With r2SCAN+rVV10, we obtain for nickel selenide (NiSe) (P4/nmm, no. 129) an average volume per atom of 17.8 Å3/atom. In experiments on NiSe (P63/mmc), the volume is 15.51 Å³/atom (diffraction). Calculations on NaSrTiOsO6 (C2/m, no. 12) with r2SCAN+U yield a net spin moment of 0.00 Bohr magnetons per atom. With DFT-r2SCAN, we obtain for LaAuSb (P63/mmc, no. 194) a centroid of the occupied gold d states of -5.16 eV. With DFT-r2SCAN, we obtain for aluminum phosphide (AlP) (P42/mnm, no. 136) a ΔHf of -0.67 eV per atom. Measurements on AlP (zinc blende, F-43m) find a formation enthalpy of -167 kJ/mol, or -0.865 eV/atom (298 K). Calculations on RbReN3Cl5 (Immm, no. 71) with r2SCAN+rVV10 yield an average volume per atom of 26.0 Å3/atom. Calculations on C3H3S2Br (P21/m, no. 11) with r2SCAN+D4 yield an average volume per atom of 16.0 Å3/atom. With rev-vdW-DF2, we obtain for As2O2S (Pmn21, no. 31) a D_calc of 3.81 g/cc and an energy above the lowest-energy combination of other phases of 53 meV per atom. With DFT-r2SCAN, we obtain for Mn4Pd6Hg5B4 (Immm) a D_calc of 12.17 g/cc, an energy above the lowest-energy combination of other phases of 36 meV per atom, a cohesive energy of the solid of 3.70 eV per atom and a Fermi-level density of states of 0.31 per eV per atom.